Computed values

monoclinic Sr2UP2O10 [C2/m] was studied in HSE06, where its mean atomic volume equals 14.3 A^3/atom. Within HISS, ScMn2Zn4 [I4/mmm] (remark: not the ground state) is found to have a mean atomic volume of 16.6 A^3/atom. AgInSiSe4 [I-4] was studied in r2SCAN-L, where its mean atomic volume equals 26.2 A^3/atom. trigonal Cs2YScSe4 [P-3m1] was studied in SevenNet-l3i5 (machine-learned potential), where its mean atomic volume equals 31.5 A^3/atom. cubic Pu4As3P [Pm-3m] was studied in rev-vdW-DF2, where its mean atomic volume equals 23.9 A^3/atom. rhombohedral Ge3Te4 [R-3m] was studied in rev-vdW-DF2, where its mean atomic volume equals 27.7 A^3/atom. rhombohedral Li3AuF6 [R3] was studied in r2SCAN, where its mean atomic volume equals 10.5 A^3/atom. hexagonal Zr4MoN3 [P6_3/mmc] was studied in r2SCAN, where its mean atomic volume equals 14.0 A^3/atom. Within r2SCAN+D3(BJ), C28H18N2O2 [P21/c] (at 4.5 GPa) is found to have a mean atomic volume of 7.7 A^3/atom. As measured, C28H18N2O2 (P21/c) at ambient pressure has a volume of 9.75 Å³/atom (296 K, diffraction). tetragonal HoIn2O4Cl [P4/mmm] was studied in PBEsol, where its mean atomic volume equals 15.4 A^3/atom. tetragonal SnHgZn2S4 [I-42m] (under biaxial strain of -3% in the (001) plane) was studied in HSE06, where its mean atomic volume equals 23.8 A^3/atom. Within r2SCAN+rVV10, Cu2NiSn [P4/mmm] (-1.5% uniaxial strain along [110]) is found to have a mean atomic volume of 13.2 A^3/atom. As measured, unstrained Cu2NiSn (Fm-3m) has a volume of 13.26 Å³/atom (diffraction). AlMoN2 [P-3m1] was studied in r2SCAN, where its mean atomic volume equals 9.2 A^3/atom. orthorhombic Ti5NbRu6 [Immm] was studied in PBEsol, where its mean atomic volume equals 14.4 A^3/atom. Within HSE03, rhombohedral W2CoNiSi2 [R-3m] is found to have a mean atomic volume of 14.5 A^3/atom. Within optB88-vdW, cubic Fe3As [Pm-3n] is found to have a mean atomic volume of 12.3 A^3/atom. Within r2SCAN, UCoGa5 [P4/mmm] (+1.5% biaxial strain in the (001) plane) is found to have a mean atomic volume of 17.0 A^3/atom. Experimentally, unstrained UCoGa5 (P4/mmm) has a volume of 17.21 Å³/atom (diffraction). Within SCAN+rVV10, B2 TiRu [Pm-3m] is found to have a mean atomic volume of 14.3 A^3/atom. When it is measured, the volume is 14.42 Å³/atom (diffraction). Within PET-MAD-S 1.6 (machine-learned potential), AgCu3 [C2/m] (+1.2% biaxial strain in the (001) plane) is found to have a mean atomic volume of 13.1 A^3/atom. NbV4Co [F-43m] was studied in r2SCAN, where its mean atomic volume equals 14.1 A^3/atom. Within r2SCAN, rhombohedral TiMoRuCo3 [R3m] is found to have a mean atomic volume of 12.6 A^3/atom. Within PET-OMAD-S (machine-learned potential), cubic ReSTe [F-43m] (under uniaxial strain of +3% in the [110] direction) is found to have a mean atomic volume of 21.3 A^3/atom. Experiment gives unstrained ReSTe (F-43m) a volume of 21.19 Å³/atom (diffraction). Within rVV10, CS2 [P42/mnm] is found to have a mean atomic volume of 25.8 A^3/atom. V4InAlC2 [P-6m2] (at 9 GPa) was studied in r2SCAN, where its mean atomic volume equals 12.0 A^3/atom.